Calculated properties

## Rb2MgF2I2 [I4/mmm]
DD-r²SCANH results
theoretical minimum direct energy gap: 6.049 eV

## C$_{6}$Ti$_{5}$ [Cmmm, No. 65]
DFT (PBEsol) results
average DOS within approximately ±0.4 eV of the Fermi level: 0.386 states/eV per atom

## InNi$_{2}$ [Cmcm, No. 63], [100] axis strained uniaxially by +3%
PET-MAD-S 1.6 (machine-learned potential) results
strain energy per atom: 2.921 meV per atom
uniaxial stress (+ tensile, − compressive): 2.426 GPa

## Fe3In [P63/mmc], spins parallel
LDA (VWN) results
theoretical energy band gap: 0.00 eV

## B$_{4}$CoFeNi$_{6}$ [Amm2, No. 38]
SCAN results
net magnetic moment μ: 0.38 Bohr magnetons per atom

## AlN$_{2}$Nb$_{3}$ [P6$_{3}$/mmc, No. 194], biaxially strained by -2% in the (0001) plane
r2SCAN meta-GGA results
volume: 13.1 A^3/atom

## MgPbZn [P6$_{3}$/mmc, No. 194]
HSEsol results
average DOS within approximately ±0.2 eV of the Fermi level: 0.408 states/eV per atom

## matlockite-type BrFPb
r²SCAN+rVV10 results
Hill shear modulus: 20.25 GPa
Hill Young's modulus E$_{H}$: 53.38 GPa
ΔE (vs. Cmcm phase): -86.17 meV per atom
Poisson's ratio (Hill): 0.318

## Co$_{3}$F$_{9}$K$_{2}$Rb [P1, No. 1]
PBE+U results
formation enthalpy: -2.66 eV per atom

## NbPt$_{2}$ [Fd$\bar{3}$m, No. 227]
r2SCAN meta-GGA results
crystal density: 16.19 g/cm^3
average distance from each atom to its closest neighbor: 2.746 angstrom
a: 7.345 angstrom
mean distance d$_{avg}$ of the 6 nearest atoms from the Pt site: 2.597 angstrom

## B$_{2}$InO$_{6}$Sr [R$\bar{3}$, No. 148]
r2SCAN meta-GGA results
formation enthalpy: -2.43 eV per atom

## Au$_{2}$BiK$_{4}$P [Amm2, No. 38], [100] axis strained uniaxially by +2%
LMBJ results
remark: doubtful
directional harmonic mean hole mass ⟨1/m$_{h}$*⟩⁻¹: 1.869 m_0

## Ge$_{2}$In$_{2}$S$_{5}$ [P$\bar{3}$m1, No. 164]
rev-vdW-DF2 results
formation enthalpy: -0.52 eV per atom

## HfO$_{4}$Si [F$\bar{4}$3m, No. 216], [110] axis strained uniaxially by +2.4%
r2SCAN meta-GGA results
static dielectric constant κ: 3.8
measured: unstrained HfO4Si (I41/amd): static permittivity = 9.71 (powder, LCR meter at 1 MHz)

## C$_{6}$H$_{8}$B$_{2}$Te$_{4}$ [P$\bar{1}$, No. 2], at a pressure of 2 GPa
TASK results
theoretical energy band gap: 1.76 eV

## ZrTiSi [P4/nmm]
mBEEF results
volume: 17.8 A^3/atom

## Ti3ZrO8 [P-42m]
r2SCAN meta-GGA results
theoretical energy band gap: 2.85 eV

## BaHf$_{2}$O$_{6}$Pb [Pmm2, No. 25], shear strain of +2.25% between the [001] and [010] directions
HSE06@PBE results
theoretical energy band gap: 4.97 eV

## C$_{6}$H$_{16}$ClN [P31c, No. 159]
CAM-B3LYP results
theoretical energy band gap: 10.11 eV

## Cl$_{3}$NaSn [Pm, No. 6]
r2SCAN meta-GGA results
directional harmonic mean hole mass ⟨1/m$_{h}$*⟩⁻¹: 1.943 m_0

## As$_{2}$Sc$_{3}$Se [P6$_{3}$/mmc, No. 194], [0001] axis strained uniaxially by +3%
vdW-DF-cx results
theoretical energy band gap: 0.00 eV

## LiO$_{4}$RbW [P31c, No. 159]
vdW-DF-cx results
theoretical energy band gap: 4.71 eV

## CoLa [P6$_{3}$/mmc, No. 194]
DFT-LDA results
remark: doubtful: the run may have ended in a false, metastable or unconverged electronic or spin state
average DOS within approximately ±0.2 eV of the Fermi level: 1.341 states/eV per atom
Fermi velocity averaged over the Fermi surface: 2.102 10⁵ m/s
largest on-site spin moment: 0.000 Bohr magnetons

## Co$_{2}$Ga$_{2}$IrNi$_{3}$ [P$\bar{4}$m2, No. 115], biaxially strained by +0.75% in the (001) plane
CHGNet 0.3.0 (machine-learned potential) results
remark: doubtful: it relaxed to a cell whose proportions differ from the given one's by over 8%
volume: 12.0 A^3/atom

## F$_{6}$S [Im$\bar{3}$m, No. 229], at a pressure of 6 GPa
vdW-DF results
lowest Γ-point phonon frequency excluding acoustic modes (imaginary reported as negative): -93.47 cm⁻¹

## O$_{2}$Pr$_{2}$Se [P$\bar{3}$m1, No. 164]
DFT (PBEsol) results
volume: 18.4 A^3/atom
measured: volume = 19.66 Å³/atom (diffraction)

## ordered Sn$_{0.125}$Ge$_{0.125}$Si$_{0.75}$ [I$\bar{4}$, No. 82]
HSE06 hybrid DFT results
effective mass of electrons: 0.26 m_0

## Ba$_{2}$FeO$_{5}$ [I4mm, No. 107], magnetic configuration: parallel
DFT-LDA results
remark: doubtful: the average over energy may be far from the value at the Fermi level itself, and can even change the other way
average DOS within approximately ±0.4 eV of the Fermi level: 0.449 states/eV per atom

## Ba$_{2}$CoO$_{6}$Ru [Fm$\bar{3}$m, No. 225]
DFT (PBEsol) results
net magnetic moment μ: 0.53 Bohr magnetons per atom

## In$_{3}$Pd$_{2}$Y$_{3}$ [P$\bar{6}$2m, No. 189], biaxially strained by -0.8% in the (0001) plane
r²SCAN+D3(BJ) results
volume: 22.8 A^3/atom

## Ca$_{2}$Cu$_{3}$Ge$_{2}$P$_{2}$Pd [C2, No. 5], biaxially strained by +0.8% in the (001) plane
BEEF-vdW results
average DOS within approximately ±0.2 eV of the Fermi level: 0.267 states/eV per atom

## C$_{6}$FeGe$_{2}$P$_{6}$ [P$\bar{3}$1m, No. 162]
DFT-LDA results
remark: doubtful
effective mass of electrons: 0.43 m_0